orthorhombic Pb2InFe3 (Cmmm, no. 65)
functional: r2SCAN meta-GGA
net magnetization: 1.28 Bohr magnetons per atom

orthorhombic Ni2Co3Fe3 (Fmmm, no. 69)
functional: AM05
net magnetization: 1.71 Bohr magnetons per atom

rhombohedral TaBiBa2O6, Bi-site Ni, 1 in 4
functional: DFT (PBEsol)
remark: doubtful: the moment doesn't fit the electron count, so bands are partly filled on this k-mesh
total spin moment m_s of the cell: 2.245 μB
highest spin magnetic moment among all atomic sites: 1.613 μB

tetragonal Zn2ScLa (P4/mmm, no. 123)
functional: HSE06 hybrid DFT
density of states within about 0.2 eV of the Fermi energy: 0.832 states/eV per atom
average electron speed at the Fermi level: 3.193 10⁵ m/s

tetragonal ZnHg2STe2 (I-4m2, no. 119), S-site Sb, 1 in 5
functional: r2SCAN meta-GGA
lattice parameter along the a axis: 4.397 Å
lattice parameter c: 18.81 Å
mean dopant-site bond length (CN = 4): 2.719 Å
atomic volume change ΔΩ/Ω_0: 1.546 %

monoclinic VInO4 (C2/m, no. 12), In-site Hg (site 1 of 2), 1 in 4
functional: HSE06 hybrid DFT
remark: doubtful: the k-mesh, or the interpolation on it, may be too coarse
theoretical occupied-unoccupied gap: 0.000 eV

Sc5GeTe4 (I4/m), (100) surface, 9.1 Å film
functional: HSE03
density of states within about 0.2 eV of the Fermi energy: 0.510 states/eV per atom

cubic AlPdPtMg (F-43m, no. 216), (110)-oriented surface, 13.1 Å film
functional: optB88-vdW
remark: doubtful: it includes the strain energy of another functional's geometry
E_surf: 1.33 J/m^2

rhombohedral Ir3La8Te4Se (R-3m, no. 166), neutral Ir vacancy defect, 32-atom cell, from the pure elements
functional: rev-vdW-DF2
remark: doubtful: it includes the strain energy of another functional's geometry
E_form: 1.67 eV

PtAu5 (Cmmm), (010) surface, 17.9 Å film
functional: r²SCAN+SOC
remark: doubtful: the k-mesh, or the interpolation on it, may be too coarse
workfunction: 5.16 eV

orthorhombic Ca2LiNa3N2I2 (Fmmm, no. 69)
functional: DFT (PBEsol)
lattice parameter along the a axis: 8.984 Å
unit-cell edge length b: 9.445 Å
lattice parameter c: 9.897 Å

rhombohedral Hg3CdSe2Te2 (R3m, no. 160), (11-20)-oriented surface, 4.5 Å film
functional: r2SCAN meta-GGA
average distance from each atom to its closest neighbor: 2.655 Å
film thickness t from the outermost nuclear positions: 3.019 Å
smallest interatomic separation: 2.580 Å

tetragonal HfSiSe4 (I41/a, no. 88)
functional: WC
theoretical E_gap: 0.00 eV

Ga2Al2PSb3 (Pmm2)
functional: DFT (PBEsol)
formation energy: -0.17 eV per atom

Ge2Si3 (C2/c), (110) surface, 14.0 Å film, hydrogen-capped
functional: MS-PBEl
VBM depth below vacuum: 4.74 eV

hexagonal MoBaO3 (P63/mmc, no. 194), Mo-site Sc, 1 in 8
functional: HISS
density of states within about 0.4 eV of the Fermi energy: 0.247 states/eV per atom

Ni2TaP2, (11-20)-cut slab, about 15 Å thick (on the ordered crystal's own axes), with Pt for the outermost Ni
functional: DFT (PBEsol)
density of states within about 0.2 eV of the Fermi energy: 0.561 states/eV per atom

CaMgAu2 (R-3m), (11-20) surface, 4.7 Å film
functional: HSE06 hybrid DFT
workfunction: 2.97 eV

TiAl3-type Pd3In (I4/mmm), Ga substituting for In, 1 in 8
functional: DFT-LDA
remark: doubtful: it includes the strain energy of another functional's geometry
substitutional energy: -0.03 eV

C15 Fe2Yb (Fd-3m, no. 227), Fe-site Zn, 1 in 16
functional: MGGAC
remark: 4f moments left out
density of states within about 0.4 eV of the Fermi energy: 0.912 states/eV per atom
degree of spin polarisation around E_F: -66.56 %
total spin moment m_s of the cell: 33.4 μB
highest spin magnetic moment among all atomic sites: 2.501 μB

orthorhombic SnPdLa (Pnma, no. 62)
functional: r2SCAN meta-GGA
density of states within about 0.4 eV of the Fermi energy: 0.663 states/eV per atom

monoclinic AlInMgO4 (Cm, no. 8), Al-site Si (4-fold site), 1 in 4
functional: HSE06 hybrid DFT
theoretical largest gap near E_F: 1.822 eV
theoretical occupied-unoccupied gap: 0.198 eV
total spin moment m_s of the cell: 1 μB
highest spin magnetic moment among all atomic sites: 0.169 μB

scheelite VScO4
functional: TPSS
theoretical largest gap near E_F: 2.502 eV
theoretical occupied-unoccupied gap: 2.502 eV
experiment: VScO4 (I41/amd): optical gap 3.49 eV (77 K, lowest band of the luminescence excitation spectrum)

Ta2Co (I4/mcm), Ge substituting for Co, 1 in 8
functional: r2SCAN meta-GGA
density of states within about 0.4 eV of the Fermi energy: 0.877 states/eV per atom